| Crystal | Symmetry | Case | Theory | Remark | Result | measured |
|---|---|---|---|---|---|---|
| BaAgI3 | C2/m | - | r2SCAN0 | - | calculated widest band gap in the vicinity of the Fermi level 4.690 eV; calculated energy gap between occupied and unoccupied states 4.690 eV | - |
| silicon monotelluride | Cmc2_1 | Ga_Si defect, 1 of 24 replaced | HSE06+D3(BJ) | - | calculated widest band gap in the vicinity of the Fermi level 0.902 eV; calculated energy gap between occupied and unoccupied states 0.000 eV | undoped SiTe (amorphous): optical gap = 1.24 eV (mobility edge to mobility edge transition, pump-probe reflectivity) |
| BZO | I4/mcm | C_O defect (6-fold site), 16.7% C-doped | CAM-B3LYP | doubtful | calculated widest band gap in the vicinity of the Fermi level 3.653 eV; calculated energy gap between occupied and unoccupied states 3.653 eV | undoped BaZrO3 (cubic perovskite, Pm-3m): band gap = 5.3 eV |
| ordered In0.6Al0.4P0.6Sb0.4 | Cm | Sb_Al[0] defect (next to 4 P), supercell size: 30 atoms | HSE06 | - | calculated widest band gap in the vicinity of the Fermi level 0.272 eV; calculated energy gap between occupied and unoccupied states 0.272 eV | - |
| Al7P6As | R3m | - | r2SCAN+rVV10 | - | calculated widest band gap in the vicinity of the Fermi level 1.581 eV; calculated energy gap between occupied and unoccupied states 1.581 eV | - |
| YScGe2O7 | C2 | neutral Ge vacancy, 33-atom cell | LDA | doubtful | calculated widest band gap in the vicinity of the Fermi level 3.169 eV | - |
| magnesium metagermanate ilmenite | - | Te_Mg defect, 1 of 8 replaced | HSE06 | - | calculated widest band gap in the vicinity of the Fermi level 2.335 eV; calculated energy gap between occupied and unoccupied states 2.335 eV | undoped MgGeO3 (Pbca): optical gap = 5.68 eV (polycrystal, 295 K, diffuse reflectance) |
| BaCu2GeSe4 | P3_121 | Pb_Cu defect, 1 of 6 replaced | HSE06 | - | calculated widest band gap in the vicinity of the Fermi level 0.829 eV; calculated energy gap between occupied and unoccupied states 0.000 eV | undoped BaCu2GeSe4 (P3121): band gap = 1.88 eV (powder) |